First-principles data

According to mBJ, tetragonal LuGe2NbO8 (I-4) has a calculated energy band gap of 3.50 eV. At the r²SCAN+rVV10 level, tetragonal Nb2FePtSn2 (I-42d) (under biaxial strain of +3% in the (100) plane, other dimensions fixed) shows a strain energy per atom of 39.18 meV per atom and an average in-plane stress (tensile positive) of 10.40 GPa. At the PET-OMAD-S+D3(BJ) (machine-learned potential) level, Y2SSe2 (R-3m) (on the lattice of Bi2SSe2) shows a min. optical phonon freq. at Γ (imag. as negative) of 62.32 1/cm. At the HSE06 level, AgInSnTe3Se (P1) shows a formation energy per atom of -0.36 eV/atom. At the HSE06 level, monoclinic CuHg2InTe4 (Cm) (+1.2% equibiaxial strain in (010)) shows a calculated Eg (direct) of 0.287 eV. According to r2SCAN, rhombohedral SrCaNCl (R-3m) has a min. optical phonon freq. at Γ (imag. as negative) of 54.56 1/cm. According to GLLB-SC, trigonal CaMg2P2 (P-3m1) has a CBM effective mass of 0.44 m_0. At the PBEsol level, tetragonal Y2ScInN4 (P4/mmm) (remark: without LO-TO splitting) shows a highest Γ-point phonon frequency of 491 1/cm. According to MACE-MPA-0 (machine-learned potential), rhombohedral Cs3Li3P2 (R-3m) has a min. optical phonon freq. at Γ (imag. as negative) of 21.64 1/cm. At the LDA level, PN2F5 (Immm) (remark: doubtful: it includes the strain energy of another functional's geometry) shows a formation energy per atom of -2.02 eV/atom. At the PBEsol level, Ba2SeS2 (C2/m) shows a directional harmonic mean hole mass ⟨1/mh*⟩⁻¹ of 0.834 m_0, a polycrystalline shear modulus in the Voigt-Reuss-Hill approximation of 18.17 GPa, a Young's modulus (Voigt–Reuss–Hill average) of 47.86 GPa, a frequency of the highest optical mode at Γ in the computed cell of 249.6 1/cm, a Hill-averaged Poisson ratio of 0.317 and a longitudinal wave speed cL in a polycrystal of 3.823 km s⁻¹. At the rVV10 level, monoclinic Zr3Se2SH3Cl3 (Cm) shows a formation energy per atom of -1.37 eV/atom. Experiment gives MoO3 (Pnma) a band gap of 2.8 eV (powder, diffuse reflectance). At the r2SCAN level, β′-MoO3 shows a calculated energy band gap of 1.95 eV. According to HSE12s, monoclinic HfZrS4 (C2/m) (-4.5% axial strain in the [010] direction) has a calculated Eg (direct) of 1.311 eV. According to PBEsol, rhombohedral CoAlF6 (R-3) has a second-order elastic constant C13 of 26.99 GPa, a second-order elastic constant C33 of 129.8 GPa, a second-order elastic constant C44 of 61.27 GPa, a largest atomic spin magnetic moment of 3.105 μ_B, a Hill-averaged Poisson ratio of 0.028 and a longitudinal wave speed cL in a polycrystal of 5.107 km s⁻¹. At the HSE06 level, rhombohedral InAl4PAs4 (R3m) shows a calculated energy band gap of 1.51 eV.